1. cubic MgCr₂O₄ (magnesium chromite) (space group Fd3̄m): PET-OMat-S (machine-learned potential) (remark: not the ground state) volume 10.9 Å³ per atom [expt.: volume = 10.33 Å³/atom (diffraction)]
2. chalcopyrite lithium indium telluride, +4.5% biaxial strain in the (001) plane: PBE volume 35.1 Å³ per atom
3. rhombohedral BiLaO₃ (space group R3c): CHGNet 0.3.0 (machine-learned potential) volume 17.4 Å³ per atom
4. monoclinic W₂NiBP₂ (space group C2/m): PBE volume 13.2 Å³ per atom
5. TaMoSSe3 (space group P3m1): PBE+D3(BJ) volume 19.9 Å³ per atom
6. Rb2SeCl3I3 (space group R3m), at 4 GPa: SevenNet-0 (machine-learned potential) volume 30.0 Å³ per atom
7. monoclinic GaAl₆P₇ (space group Cm), -3% biaxial strain in the (010) plane: MACE-MPA-0+D3(BJ) (machine-learned potential) volume 19.5 Å³ per atom
8. hexagonal SrGa₂ (strontium digallide) (space group P6/mmm), -3% uniaxial strain along [1-100]: SCAN volume 25.1 Å³ per atom